We ran HSE on tetragonal Al$_{4}$NSb$_{3}$ [#121] (+3% uniaxial strain parallel to [110]) and found that its computed VBM–CBM gap is 0.41 eV.
When rhombohedral Sr$_{2}$ScBiO$_{6}$ [#148] (lattice fixed to that of Ba$_{2}$ScBiO$_{6}$) is calculated with DD-RSH-CAM, the computed VBM–CBM gap is 4.49 eV.
When trigonal SrCoO$_{6}$Br [#149] (+0.5% uniaxial strain parallel to [0001]) is calculated with GGA-PBEsol, the computed VBM–CBM gap is 0.71 eV.
When ferroelectric LiNbO3 [R3c] is calculated with TPSSh, the computed VBM–CBM gap is 4.60 eV. As measured, it has an optical gap of 3.78 eV (ferroelectric, direct, optical absorption).
When orthorhombic CdSiPSb [#24] is calculated with GGA-PBEsol, the computed VBM–CBM gap is 0.39 eV.
We ran LDA on orthorhombic CoSn [#63] and found that its computed VBM–CBM gap is 0.00 eV. Experimentally, CoSn (P6/mmm) has a band gap of 0 eV (metallic, no gap).
When hexagonal TiNiCuAl [#186] is calculated with HISS, the computed VBM–CBM gap is 0.00 eV.
When orthorhombic Ca$_{2}$Co$_{2}$BSi [#71] ((100) in-plane biaxial strain of -2%) is calculated with HSE, the computed VBM–CBM gap is 0.00 eV.
We ran r²SCAN on cubic Sr$_{2}$Ge [#225] (-1% uniaxial strain parallel to [111]) and found that its computed VBM–CBM gap is 0.53 eV.
We ran LDA on cubic Rb$_{2}$SiH$_{6}$ [#225] and found that its computed VBM–CBM gap is 1.80 eV.
We ran vdW-DF3-opt2 on tetragonal BaAuSn$_{3}$ [#107] and found that its computed VBM–CBM gap is 0.00 eV.
When BaSr3Mg2Sb4 [Cm] is calculated with GW (G₀W₀@r2SCAN), the computed VBM–CBM gap is 1.70 eV.
We ran GW (G₀W₀@r2SCAN) on rhombohedral Ba2LaRuO6 [R-3, rhombohedral] (remark: not the ground state) and found that its computed VBM–CBM gap is 1.87 eV.
When monoclinic Sb$_{3}$Al$_{2}$AsN$_{2}$P$_{2}$ [#8] is calculated with HSE, the computed VBM–CBM gap is 0.00 eV.
We ran GGA-PBEsol on cubic La$_{3}$SnO [#221] and found that its computed VBM–CBM gap is 0.00 eV.
When pyrochlore Lu$_{2}$Ti$_{2}$O$_{7}$ ((001) in-plane biaxial strain of +0.5%) is calculated with DD-RSH-CAM+SOC, the computed VBM–CBM gap is 5.45 eV.
We ran B3LYP on tetragonal Sr$_{2}$Sc$_{2}$O$_{5}$ [#123] and found that its computed VBM–CBM gap is 3.87 eV.
We ran LDA on tetragonal Pt$_{2}$RhAl [#123] and found that its computed VBM–CBM gap is 0.00 eV.
When monoclinic RbScZnBr$_{4}$Cl$_{2}$ [#5] is calculated with r²SCAN, the computed VBM–CBM gap is 3.48 eV.
When cubic PtSTe [#216] is calculated with HISS, the computed VBM–CBM gap is 1.38 eV.
When InVO2 [R-3m] (+3% shear strain between [0001] and [1-100]) is calculated with HSE, the computed VBM–CBM gap is 0.00 eV.
We ran HISS on Sr2Co3O5 [Immm] (remark: doubtful: it relaxed to a cell whose proportions differ from the given one's by over 8%) and found that its computed VBM–CBM gap is 2.46 eV.
When α-cristobalite GeO$_{2}$ (+3% biaxial (110) strain at constant perpendicular cell length) is calculated with rMGGAC, the computed VBM–CBM gap is 4.59 eV. As measured, unstrained GeO2 (rutile, P42/mnm) has a band gap of 4.68 eV (10 K, optical absorption).
When tetragonal ScHfAu$_{4}$ [#123] is calculated with HSE, the computed VBM–CBM gap is 0.00 eV.
We ran HSE on hexagonal Ti$_{2}$PtPdGa$_{2}$ [#187] (pressurized to 12 GPa) and found that its computed VBM–CBM gap is 0.00 eV.
We ran GGA-PBEsol on L10 PtMn ((110) in-plane biaxial strain of +1.5%) and found that its computed VBM–CBM gap is 0.00 eV. Experiment gives unstrained PtMn (P4/mmm) a band gap of 0 eV (metallic, no gap).
We ran ωB97X on monoclinic Pb$_{2}$O$_{3}$ [#14] and found that its computed VBM–CBM gap is 6.41 eV.
We ran LDA on tetragonal YbRu$_{2}$P$_{2}$ [#139] (remark: 4f levels left out) and found that its computed VBM–CBM gap is 0.00 eV.
When orthorhombic MnNi$_{5}$ [#65] (applied [100]–[010] shear of +3.38%) is calculated with HISS, the computed VBM–CBM gap is 0.00 eV.
When hexagonal La$_{2}$PdCuGe$_{2}$ [#187] is calculated with HISS+SOC, the computed VBM–CBM gap is 0.00 eV.
We ran LDA (VWN) on MgGeO$_{3}$ ilmenite (-3% uniaxial strain parallel to [0001]) and found that its computed VBM–CBM gap is 4.02 eV. Measurements on unstrained MgGeO3 (Pbca) find an optical gap of 5.68 eV (polycrystal, 295 K, diffuse reflectance).
When trigonal Ta$_{3}$MoSi$_{2}$C$_{2}$ [#156] (lattice fixed to that of Ta$_{3}$MoGa$_{2}$C$_{2}$) is calculated with HSE, the computed VBM–CBM gap is 0.00 eV.